DFT results

With r2SCAN+rVV10, we obtain for epsilon-InSe [P-6m2, hexagonal] a hole effective mass mh* harmonically averaged over directions of 0.182 m0. Experiment gives InSe (gamma-rhombohedral, R3m) a hole mass of 0.17 m_e (along c, quoted measured value from earlier work).
Calculations on Sn replacing Ga in Al3 Ga1 O6 [R3, rhombohedral] (site fraction 1/4) with HSE03 yield a calculated largest energy gap near the Fermi level of 4.248 eV, a calculated energy of the lowest unoccupied state relative to the highest occupied state of 0.851 eV, a total spin moment ms of the cell of 1 μB and a maximum local spin moment of 0.151 μB. When Al3 Ga1 O6 (alloy, R-3c) is measured, the band gap is 7.88 eV (film, XPS energy-loss onset).
With r2SCAN+SOC, we obtain for Al replacing Si (3-fold site) in Ru1 Si1 W1 [P31m, trigonal] (site fraction 1/9) (remark: doubtful: the average over energy may be far from the value at the Fermi level itself, and can even change the other way) a density of states N(E) averaged over approximately EF ± 0.4 eV of 0.777 states/eV per atom.
Calculations on substitutional Cu in Pd [Fm-3m, cubic] (site fraction 1/27) with optB88-vdW (remark: doubtful: it includes the strain energy of another functional's geometry) yield a substitutional energy of -0.25 eV.
Calculations on the (100) surface of Co2InSb [P21] (14.8 Å film) with PBEsol yield a vacuum work function of 4.21 eV.
Calculations on Al1 As3 In4 P2 [C2, monoclinic] with PBEsol yield a lowest zone-centre optic mode frequency (negative when imaginary) of 63.12 cm⁻¹.
With PBE, we obtain for the (10-10) Cs1 I2 Tl1 surface [P-3m1, trigonal] (thickness t = 9.0 Å) a surface energy per unit area of 0.08 J/m2.
Calculations on Mo3Co3SnGeSi2 [Pm] with PET-OMat-S (machine-learned potential) yield a Debye temperature from elastic constants of 324.6 K.
Calculations on the (001) surface plane of high-temperature clinoenstatite (MgSiO3) [C2/c, monoclinic] (thickness t = 4.9 Å) with PBE+D3 yield an EA of 2.49 eV.
Calculations on Ni1 Pd1 Si2 [P21/m, monoclinic] with PBEsol yield a cell volume per atom of 13.2 Å³/atom.
Calculations on a neutral Ge antisite on the Si site (site 3 of 3) in Ge5 Si3 [P3m1, trigonal] (supercell of 32 atoms, under silicon-rich conditions) with MACE-MPA-0 (machine-learned potential) yield a defect formation energy of -0.03 eV.
Calculations on the (001) rocksalt SrO surface (thickness t = 12.8 Å) with HSE06@PBE yield a calculated minimum direct band gap of 3.837 eV. Experimentally, bulk SrO (NaCl type, Fm-3m) has a smallest direct gap of 5.79 eV (single crystal, 2 K, direct gap at X point).
With PET-MAD-S 1.6 (machine-learned potential), we obtain for a neutral vacant Si site (next to 1 Mo, 5 Si and 4 W) in Mo2 Si10 W3 [C2/m, monoclinic] (30-atom cell, μi = μi(pure element)) a defect formation energy of 1.83 eV.
Calculations on C replacing N (site 8 of 8) in Ge1 N8 Si5 [Pm, monoclinic] (6.25% C-doped) with HSE06@PBE yield a calculated largest energy gap near the Fermi level of 2.990 eV, a calculated energy of the lowest unoccupied state relative to the highest occupied state of 1.932 eV, a total spin moment ms of the cell of 1 μB and a maximum local spin moment of 0.227 μB.
Calculations on a sheet of WSeTe [P-3m1] (3 layers) with PBE+D3(BJ) yield a hole effective mass mh* harmonically averaged over directions of 0.674 m0.
Calculations on a two-dimensional crystal of Se1 Ta1 Te1 [R3m, rhombohedral] (2 monolayers) with PBE+D3(BJ) yield a density of states N(E) averaged over approximately EF ± 0.2 eV of 0.886 states/eV per atom.
With PBEsol, we obtain for Ag1 K1 O3 Si1 [C2/c, monoclinic] an average bond length from Si to its 5 closest atoms of 1.757 Å.
With HSE06@PBE, we obtain for the (110) rutile SnO2 surface (thickness t = 10.1 Å) a valence band maximum below the vacuum level of 8.59 eV. Measurements on SnO2 (P42/mnm) find an ionisation energy of 7.9 eV (valence band maximum relative to vacuum).
Calculations on the (100) surface of orthorhombic TiNiSi [Pnma] (12.3 Å film) with PBEsol yield a vacuum work function of 4.57 eV.
With r²SCAN, we obtain for K1 Rb1 Sr6 [P-6m2, hexagonal] a density of states N(E) averaged over approximately EF ± 0.4 eV of 1.134 states/eV per atom.
Calculations on substitutional Ag in face-centered cubic Cu (12.5% Ag-doped) with SCAN (remark: doubtful: the k-mesh, or the interpolation on it, may be too coarse) yield a density of states N(E) averaged over approximately EF ± 0.4 eV of 0.312 states/eV per atom.
With PBEsol, we obtain for a two-dimensional crystal of H2 Mg1 O2 a valence band maximum below the vacuum level of 4.42 eV.
With PBE, we obtain for the (100) surface of TiCuAl2 [Imm2] (8.2 Å film) a calculated energy gap of 0.00 eV.
Calculations on Al3 Sn1 Ti1 W1 [Fdd2, orthorhombic] with PBEsol yield a heat of formation of 0.04 eV/atom.
With PBE, we obtain for ilmenite KSbO3 a heat of formation of -1.58 eV/atom.
Calculations on the (010) Ag1 Au2 Sn1 surface [Cmcm, orthorhombic] (thickness t = 10.2 Å) with PBEsol yield a surface energy per unit area of 0.57 J/m2.
Calculations on the (11-20) Br1 I2 Na3 surface [P-6m2, hexagonal] (thickness t = 6.5 Å) with HSE06 yield an EA of 2.10 eV.
With r²SCAN, we obtain for In replacing Bi in a sheet of Bi1 Sb1 Te3 (site fraction 1/4) (remark: doubtful: it includes the strain energy of another functional's geometry) a substitutional energy of -0.19 eV.
Calculations on As3 In5 P2 [R3m, rhombohedral] with PBEsol yield a cell volume per atom of 27.0 Å³/atom.
Calculations on TiVO4 [Cmcm] with SevenNet-0 (machine-learned potential) yield a Debye temperature from elastic constants of 407.4 K.
With GW (G0W0 from PBE), we obtain for Be4 S1 Se3 [P-43m, cubic] a calculated energy gap of 3.68 eV.
With HSE06@PBE, we obtain for a sheet of GaS [R-3m] (1 layer) a valence band maximum below the vacuum level of 6.77 eV. In the lab, GaS (P63/mmc) shows an ionisation energy of 6.5 eV.